| Formula | Symmetry | System | Method | Remark | Theoretical lowest direct bandgap [eV] | experiment |
|---|---|---|---|---|---|---|
| NaBiS2 | R-3m | (11-20) surface, 8.0 Å film | PBEsol | - | 1.962 | NaBiS2 (alloy, Fm-3m): band gap = 1.4 eV (nanostructure, optical absorption) |
| rutile SnO2 | P42/mnm | (100) surface, 7.2 Å film | HSE06 | - | 3.151 | bulk SnO2 (P42/mnm): band gap = 3.5 eV (approximate) |
| diamond cubic silicon | No. 227 | (001) surface, H-terminated 4.1 Å slab | PBE | - | 2.553 | bulk Si (Fd-3m): smallest direct gap = 3.4 eV (298 K, at Γ) |
| trigonal AlGa$_{2}$As$_{3}$ | No. 156 | (11$\bar{2}$0) surface, 4.0 Å thick | HSE06@PBE | - | 2.536 | - |
| alpha-tin(II) sulfide | - | isolated sheet, 5 ML | HSE06@PBE | doubtful | 1.542 | bulk SnS (orthorhombic, Pnma): smallest direct gap = 1.3 eV (bulk) |
| monoclinic SnGeSeTe | No. 6 | isolated sheet, 3 ML | r²SCAN+rVV10 | - | 0.640 | - |
| SnSSe | C2/m | - | PBE0@PBE | - | 2.517 | - |
| rock-salt InN | Fm-3m | - | HSE06 | - | 1.885 | InN (wurtzite, P63mc): band gap = 0.69 eV (298 K) |
| orthorhombic magnesium germanium nitride | No. 33 | (100) surface, 8.3 Å thick | HSE06@PBE | - | 2.490 | MgGeN2 (Pna21): band gap = 4.28 eV (film, optical transmittance) |
| BaCl2 | P-62m | (10-10) surface, 6.9 Å film | HSE06@PBE | - | 6.680 | - |
| α-quartz silicon dioxide | No. 152 | (0001) surface, 10.9 Å thick | HSEsol | - | 5.413 | bulk SiO2 (P42/mnm): optical gap = 8.75 eV (single crystal, 290 K, optical absorption threshold) |
| ZnSiN2 | P3m1 | (11-20) surface, 6.2 Å film | HSE06@PBE | - | 2.642 | - |
| trigonal BeMgO$_{2}$ | No. 156 | (11$\bar{2}$0) surface, 9.1 Å thick | LDA | - | 3.548 | - |
| ilmenite cadmium metastannate | No. 148 | - | r2SCAN | - | 1.900 | band gap = 3.07 eV (ilmenite) |
| hexagonal TiSiC$_{2}$ | No. 186 | (11$\bar{2}$0) surface, 4.8 Å thick | PBEsol | - | 0.166 | - |
| 1T-tin(IV) selenide | - | isolated sheet, 3 ML | PBE+D3(BJ) | - | 0.919 | bulk SnSe2 (CdI2 type, P-3m1): smallest direct gap = 1.97 eV (single crystal, 77 K, allowed direct transitions, optical absorption edge) |